Simulation summary

compound & space group & case & method & remark & result & experiment \\
\hline
double perovskite Ba$_2$EuSbO$_6$ & - & - & DFT-PBEsol & - & ΔE(f → empty bands) in the Hubbard-I limit 8.2 eV & - \\
copper manganese chromium oxide (CuMnCrO$_6$) & P$\bar{1}$ & - & r²SCAN+U & - & largest local moment 2.60 μ_B; saturation magnetisation μ_0M_s 0.00 T; energy by which FM order is favored over the best competing order -23.4 meV per magnetic atom & - \\
radium manganese oxide (Ra$_3$Mn$_4$O$_9$) & P$\bar{6}$m2 & - & r²SCAN+U & the magnetic order is undecided & largest local moment 4.32 μ_B; saturation magnetisation μ_0M_s 0.31 T; energy by which FM order is favored over the best competing order -57 meV per magnetic atom & - \\
antiperovskite Cr$_3$GaN & Pm$\bar{3}$m & no spin & DFT (r2SCAN) & - & volume per atom 10.9 Å3/atom & - \\
Rb$_2$YBrF$_4$ & P4/mmm & - & r²SCAN+rVV10 & - & formation energy from the elements -3.51 eV/atom & - \\
intermetallic CsPd$_2$Hg$_3$ & P6/mmm & - & DFT-PBEsol & - & theoretical electronic band gap 0.00 eV & - \\
Ba₂ScRuO₆ & P4/mmm & - & DFT (r2SCAN) & - & volume per atom 13.6 Å3/atom & - \\
silver zinc fluoride (AgZnF$_5$) & C2/c & - & DFT (r2SCAN) & - & volume per atom 13.7 Å3/atom & - \\
chromium titanium oxide (CrTi$_2$O$_4$) & Fd$\bar{3}$m & - & DFT (r2SCAN) & - & net spin moment 0.84 μB/atom & - \\
TlHgSbTe$_3$ & Cmc2$_1$ & - & hybrid DFT (HSE06) & - & theoretical minimum vertical gap between the valence and conduction bands 0.95 eV & - \\
intermetallic RbSn & P4$_2$/nnm & - & DFT (r2SCAN) & - & volume per atom 55.4 Å3/atom & RbSn (I41/acd): volume = 41.50 Å³/atom (295 K, diffraction) \\
tin bromide (SnBr$_3$) & R$\bar{3}$ & - & r²SCAN+rVV10 & - & density ρ 4.72 g cm⁻³; E$_{compound}$ − E$_{competing}$ phases 49 meV per atom; E$_{coh}$ per atom 2.71 eV/atom & - \\